Simulation summary

With MGGAC, we obtain for a neutral Ge interstitial in BaMg4Ge2Si (space group P4/mmm) (32-atom cell) a density of states within about 0.4 eV of the Fermi energy of 0.165 states/eV per atom.

With r2SCAN+SOC, we obtain for Ag8Ge (100) (space group I4/mmm) (8.6 Å film) a calculated band gap of 0.00 eV.

With DFT-PBEsol, we obtain for B substituting for P (site 1 of 2) in hexagonal ZrP (space group P63/mmc) (1 in 16) a substitution energy of 1.78 eV.

Calculations on Zr2Fe8SiGe3 (space group Amm2) with DFT-HSE06 yield a total magnetic moment per atom of 1.60 μB per atom.

With PET-OMat-S (machine-learned potential), we obtain for InGaAl2B2P6 (space group P1) a longitudinal wave speed c_L in a polycrystal of 7.021 km/s, a S-wave velocity of the polycrystalline material of 4.079 km/s and a Θ_D (elastic) of 512.5 K.

With r2SCAN+SOC, we obtain for In4GeS3 (space group Pmmn) (remark: doubtful: it includes the strain energy of another functional's geometry) a heat of formation of -0.43 eV per atom.

With WC, we obtain for Bi substituting for W in WO3 (space group P4/nmm) (12.5% Bi) a calculated largest spacing between adjacent energy levels near the Fermi level of 1.296 eV and a calculated energy gap between occupied and unoccupied states of 0.000 eV. As measured, undoped WO3 (phase not stated) has a band gap of 2.8 eV (indirect, approximate).

Calculations on a neutral vacancy on the Y sublattice (V(Y)) in Y3RuAl3Sn2 (space group P31m) (27-atom cell) with DFT-r2SCAN yield an average outward movement of the atoms coordinating the defect site of -0.036 angstrom and a greatest distance moved by any host atom of 0.115 angstrom.

Calculations on Na2MnH6 (space group Fm-3m) with DFT-PBEsol yield a bulk modulus B_0 of 22 GPa.

Calculations on the (110) surface of Hf2Nb2Zn (space group I4/mmm) (4.7 Å film) with vdW-DF2 yield a density of states within about 0.2 eV of the Fermi energy of 1.121 states/eV per atom.

With DFT-r2SCAN, we obtain for Pd on the Pt site (Pd(Pt)) in FeCo2PtNi4 (space group P4/mmm) (1 in 4) a lattice constant a of 5.033 angstrom, a unit-cell edge length c of 3.624 angstrom, an average bond length at the dopant site (12 nearest neighbors) of 2.544 angstrom and a volume change per atom of -0.197 %.

With HISS, we obtain for In3AlN4 (space group P3m1) a calculated largest spacing between adjacent energy levels near the Fermi level of 1.565 eV and a calculated energy gap between occupied and unoccupied states of 1.565 eV.

Calculations on Zr on the Nb site (Zr(Nb)) in a sheet of NbTe3 (1 in 8) with MS-B86bl yield a density of states within about 0.4 eV of the Fermi energy of 0.435 states/eV per atom.

Calculations on the (100) surface of InGa4P5 (space group I-4m2) (5.9 Å film) with PET-OMat-S (machine-learned potential) yield a γ_surf of 0.74 J m⁻².

Calculations on Al2SiTe (110) (space group I-42d) (10.5 Å film) with DFT-HSE06 yield a calculated band gap of 1.00 eV.

With HISS, we obtain for Ga5Ge (010) (space group Cmmm) (6.0 Å film) (remark: doubtful: it includes the strain energy of another functional's geometry) a γ_surf of 0.60 J m⁻².

Calculations on GaP (0001) (space group R-3m) (6.4 Å film) with DFT-PBEsol yield a γ_surf of 0.98 J m⁻². In the lab, GaP (zinc-blende, F-43m) shows a surface energy of 1.9 J/m² ((110) face).

Calculations on ZrCo2Zn (space group Fm-3m) with DFT-PBEsol yield a density of states within about 0.4 eV of the Fermi energy of 0.515 states/eV per atom.

With r2SCAN+D3(BJ), we obtain for Rb2MgClBr3 (space group Immm) (remark: doubtful) a harmonic average of the effective mass of holes over crystal directions of 2.036 mₑ.

Calculations on the (101) surface of Rb2TeCl2Br4 (space group I4/m) (18.3 Å film) with PET-OMAD-S (machine-learned potential) (remark: doubtful: the cells may differ in a second way, such as a distortion that only some of them made, so their differences needn't come from the stated change) yield a γ_surf of 0.03 J m⁻².

Calculations on Au3Cu2 (001) (space group C2/m) (4.5 Å film) with HSE03+SOC (remark: doubtful: the k-mesh, or the interpolation on it, may be too coarse) yield an electron work function of 4.61 eV.

With OFR2, we obtain for a neutral Sr-on-Nb antisite in Sr3Nb4O12 (space group Im-3) (38-atom cell) a density of states within about 0.4 eV of the Fermi energy of 0.084 states/eV per atom.

With DFT-HSE06, we obtain for AuAlS2 (space group P4_2/m) a calculated E_g (direct) of 4.761 eV.

With DFT-PBEsol, we obtain for a (100) film of YMnPdSi2 (about 8 Å thick, with Cu for the outermost Mn) a total magnetic moment per atom of 0.29 μB per atom.

With DFT-r2SCAN, we obtain for β-BaZrF6 (110) (15.8 Å film) a CBM depth below vacuum of 1.89 eV.

With HISS, we obtain for the (010) surface of MgPtPd4 (space group Cmmm) (17.4 Å film) a density of states within about 0.2 eV of the Fermi energy of 0.618 states/eV per atom.

With BEEF-vdW, we obtain for L12 Ni3Ge (311) (6.4 Å film) an electron work function of 4.85 eV.

With WC, we obtain for Sc4Pd2Al (0001) (space group R-3m) (7.3 Å film) (remark: doubtful: it includes the strain energy of another functional's geometry) a γ_surf of 1.03 J m⁻².

Calculations on a (001) slab of CaTiF6 (about 8 Å thick, with Br for the outermost F) with DFT-HSE06 yield a VBM depth below vacuum of 8.45 eV.

Calculations on a (100) slab of Sc3PdO (about 9 Å thick (on the ordered crystal's own axes), with Bi for the outermost Sc) with DFT-PBEsol yield an avg. NN distance r_NN of 2.301 angstrom, a thickness between the outermost atoms of 8.765 angstrom and a substituent–host NN distance in the slab of 2.758 angstrom.

Calculations on neutral Sb on the As site (Sb(As)) (site 2 of 4) in Ga8PAs4Sb3 (space group Cm) (32-atom cell, from the pure elements) with DFT (LDA) (remark: doubtful: it includes the strain energy of another functional's geometry) yield an E_f of 0.29 eV.

With PBEsol+DMFT, we obtain for the (0001) surface of Co (space group P6/mmm) (10.4 Å film) a calculated band gap of 0.00 eV. Measurements on bulk Co (P63/mmc) find a band gap of 0 eV (a metal, no gap).